Simulation summary

B1WC gives MgP [I4/mmm] a calculated E_g (direct) of 1.159 eV. r2SCANh gives 1T-HfS2 [P-3m1] (+0.75% uniaxial strain along [11-20]) a calculated E_g (direct) of 2.808 eV. HSE12 gives orthorhombic ZnGa2GeN4 [Pmm2] (on the lattice of ZnGa2SnN4) a calculated E_g (direct) of 1.823 eV. Experiment gives unstrained ZnGa2GeN4 (alloy, P63mc) a band gap of 3.02 eV. rVV10 gives monoclinic Hf2TiS4Se2 [Cm] a calculated E_g (direct) of 0.851 eV.